Compound	Symmetry	Case	Theory	Remark	Result	measured
Tl2SnTe3	C2/m	-	DFT (LDA)	-	compression modulus 28 GPa	-
ordered TiSi₀.₆₂₅Ge₀.₃₇₅	No. 10	(001) in-plane biaxial strain of +4.5%	DFT-PBEsol	-	a-axis lattice constant 4.521 Å; unit-cell parameter b 3.779 Å; lattice parameter c 14.44 Å; crystallographic density D_x 5.029 g/cm3; average nearest-neighbour interatomic distance 2.601 Å; shortest Ti–neighbor distance in the first coordination shell 2.568 Å	-
VO₂ (vanadium dioxide)	No. 62	-	DFT-PBEsol	-	first-shell V bond distance (max.) 1.940 Å	-
MoAs2	C2/m	+1.8% shear strain between [001] and [010]	revTPSS	-	electronic density of states near the Fermi level (within about 0.2 eV) 0.348 states/eV per atom	-
NaBiTi₂O₆ (sodium bismuth titanate)	No. 99	-	DFT (LDA)	without LO-TO splitting	ω_max(Γ) 817 cm^-1	-
WS₂ (tungsten disulfide)	No. 194	-	r2SCAN+rVV10	-	mean atomic volume 18.1 Å^3/atom	volume = 17.68 Å³/atom (diffraction)
NaAg4Cl5	C2/m	on the lattice of NaAg4Br5	GFN1-xTB (tight binding)	-	CBM effective mass 2.97 m0	-
AlWN2	P-6m2	-	PET-OMAD-S (machine-learned potential)	-	mean atomic volume 9.5 Å^3/atom	-
La₄O₄S₃Te	No. 8	-	DFT-HSE06	-	calculated band gap 1.61 eV	-
zincblende silicon carbide	-	-	rev-vdW-DF2	-	Voigt–Reuss–Hill shear modulus 188.0 GPa; polycrystalline Young's modulus (Hill) 436.5 GPa; structural energy difference relative to the P6̄m2 form -530.9 meV/atom; isotropic Poisson ratio (VRH) 0.161; empirical-model Hv 28.38 GPa	shear modulus = 168 GPa (β, ZnS type), Young's modulus = 450 GPa (polycrystal, CVD, average of commercial grades), Poisson's ratio = 0.21 (CVD, 99.9995% pure), microindentation hardness = 2500 kgf/mm² (β, cubic)
NiO₃Zn₂	No. 164	(0001) in-plane biaxial strain of -2%	PET-OMat-S (machine-learned potential)	-	energy relative to the unstrained structure 7.852 meV/atom; ⟨σ_∥⟩ (tension positive) -6.490 GPa	-
HfSiC2	P3m1	-	RPBE	doubtful	CBM effective mass 0.67 m0	-
MgO₆Si₂Zn	No. 146	pressurized to 6 GPa	DFT-r2SCAN	-	mean atomic volume 8.6 Å^3/atom	-
S₉SeSn₄Ta	No. 156	-	DFT-PBE	-	electronic density of states near the Fermi level (within about 0.4 eV) 0.154 states/eV per atom	-
GeSSe	No. 156	ε_[112̄0] = -2%, uniaxial	r2SCAN+rVV10	-	calculated band gap 0.00 eV	-
YBa2NbO6	P4/mmm	-	SevenNet-l3i5 (machine-learned potential)	-	E_form -2.93 eV per atom	-
Ge₃Pb	No. 12	-	DFT (LDA)	-	electronic density of states near the Fermi level (within about 0.2 eV) 0.135 states/eV per atom	-
Al₃CoIrNi	No. 156	-	DFT-PBE	-	total magnetic moment per atom 0.09 μ_B/atom	-
Ag₂NiSn	No. 225	pressurized to 12 GPa	DFT-PBE	-	calculated band gap 0.00 eV	-
Mo4SSe7	P3m1	-0.5% biaxial strain in the (0001) plane	PBE+D3(BJ)	-	a-axis lattice constant 3.242 Å; lattice parameter c 25.31 Å; crystallographic density D_x 6.981 g/cm3; average nearest-neighbour interatomic distance 2.502 Å; shortest Se–neighbor distance in the first coordination shell 2.519 Å; first-shell Se bond distance (max.) 2.527 Å	-
BaTiO₃ (barium titanate)	No. 38	-	DFT-PBE	-	calculated minimum vertical band gap 2.929 eV	BaTiO3 (P4mm): smallest direct gap = 3.05 eV (298 K, optical absorption)
Sn2FeNbO6	Pmm2	-0.8% uniaxial strain along [010]	rev-vdW-DF2	-	a-axis lattice constant 3.833 Å; unit-cell parameter b 7.734 Å; lattice parameter c 4.648 Å; crystallographic density D_x 5.811 g/cm3; average nearest-neighbour interatomic distance 1.963 Å; shortest Sn–neighbor distance in the first coordination shell 2.208 Å	-
C₂K₂Pt	No. 164	ε_[112̄0] = +3%, uniaxial	DFT-PBE	-	mean atomic volume 25.0 Å^3/atom	-
MnGa₂Se₄ (manganese gallium selenide)	No. 121	(001) in-plane biaxial strain of -0.8%	DFT-PBE	-	a-axis lattice constant 5.488 Å; lattice parameter c 11.76 Å; crystallographic density D_x 4.784 g/cm3; average nearest-neighbour interatomic distance 2.472 Å; shortest Ga–neighbor distance in the first coordination shell 2.464 Å; first-shell Ga bond distance (max.) 2.464 Å	-